* wurtzite magnesium telluride, (11-20) surface, t_film = 9.1 Å: PBE0@PBE computed band gap 4.2 eV [measured: bulk MgTe (β, wurtzite, P63mc): band gap = 3.49 eV (direct)]
* ordered PbS₀.₂₅Se₀.₅Te₀.₂₅ (No. 8), freestanding sheet, 1L nanosheet: HSE06@PBE computed band gap 1.6 eV
* Zn₂SO (No. 8), (010) surface, t_film = 10.4 Å: PBE computed band gap 2.0 eV [measured: ZnO0.5S0.5 (alloy): band gap = 2.6 eV (films by pulsed laser deposition and ALD)]
* GaAlNP (Pmn21): HSE06 computed band gap 0.5 eV
* scheelite-type zirconium germanate, (001) surface, t_film = 5.3 Å: PBE computed band gap 3.4 eV
* GeSi₅ (No. 44), (010) surface, 5.8-Å-thick slab passivated with hydrogen: PBE0@PBE computed band gap 2.8 eV
* cassiterite (tin dioxide), (001) surface, t_film = 6.4 Å: HSE06@PBE computed band gap 2.4 eV [measured: bulk SnO2 (rutile, P42/mnm): band gap = 3.5 eV]
* Ca2N (R-3m), (11-20) surface, 9.0 Å film: r2SCAN computed band gap 0.0 eV
* ordered Al₀.₂₅Ga₀.₇₅N (No. 38): HSE06@PBE computed band gap 3.5 eV [measured: Al0.25Ga0.75N (alloy, P63mc): band gap = 3.95 eV (film, 106 nm, 300 K, spectroscopic ellipsometry)]
* ordered Mg₀.₅Cd₀.₂₅Zn₀.₂₅S (No. 6): HSE06@PBE computed band gap 3.1 eV
* YScIn2N4 (Cm), (010) surface, 6.6 Å film: r2SCAN computed band gap 0.5 eV
* AuCuSn2 (P312), (11-20) surface, 7.3 Å film: LDA computed band gap 0.0 eV
* SrH2, (001) film, about 14 Å thick, with Br for the outermost H: PBE computed band gap 3.3 eV
* ordered Si₀.₅Ge₁.₅N₂O (No. 1): HSE06 computed band gap 4.9 eV
* thallium indium disulfide (No. 23): r2SCAN computed band gap 0.8 eV [measured: TlInS2 (C2/c): band gap = 2.2 eV (indirect)]
* boron nitride (No. 187): rVV10 computed band gap 4.3 eV [measured: optical gap = 6.04 eV (deep-UV cryogenic micro-photoluminescence of the exciton)]
* SnAgLi₂ (No. 225): PBE computed band gap 0.0 eV
* β-NaFeO2-type zinc germanium nitride, (100) surface, t_film = 13.6 Å: PBE0@PBE computed band gap 3.1 eV [measured: ZnGeN2 (Pna21): band gap = 3.4 eV (vapor-liquid-solid grown, photoluminescence)]
* OsMg₂H₆ (No. 225): PBEsol computed band gap 3.2 eV
* silica (No. 33): HSEsol computed band gap 7.3 eV [measured: SiO2 (amorphous, fused silica): band gap = 9.0 eV (298 K)]
* L12 AuPd₃, (111) surface, t_film = 9.1 Å: PBE computed band gap 0.0 eV
* ordered Ge₀.₅Si₀.₅O₂ (No. 13), (001) surface, t_film = 7.0 Å: r2SCAN computed band gap 3.3 eV
* WMoS4, sheet: HSE06 (remark: doubtful: the step to a band edge, which was taken from another method's bands, may not hold here) computed band gap 0.3 eV
* AlN (F-43m), (110) surface, 12.4 Å film: PBE+D3 computed band gap 2.8 eV [measured: bulk AlN (zinc blende, F-43m): band gap = 5.34 eV (indirect)]
* Al₃Ru₂ (No. 139), (001) surface, t_film = 21.4 Å: LDA (VWN)+SOC computed band gap 0.0 eV
* TaNb3V2C6 (C2/m), (100) surface, 13.8 Å film: r2SCAN computed band gap 0.0 eV
* aluminum arsenide, film, in (110) orientation,, approx. thickness 14 Å, Sb instead of the outermost As: PBE computed band gap 0.3 eV
* zirconium tetrachloride (No. 13): HSE06 computed band gap 4.8 eV
* ordered In₀.₅Al₀.₅P₀.₅As₀.₅ (No. 6), (010) surface, t_film = 14.3 Å: PBE0@PBE computed band gap 2.2 eV
* half-Heusler SnAuY, (110) surface, t_film = 7.0 Å: HSE06 computed band gap 0.0 eV
* ordered Au₂As₂.₅P₀.₅ (No. 8): HSE06 computed band gap 0.4 eV
* ordered In₀.₂Al₀.₈P₀.₆As₀.₄ (No. 8): HSE06 computed band gap 1.9 eV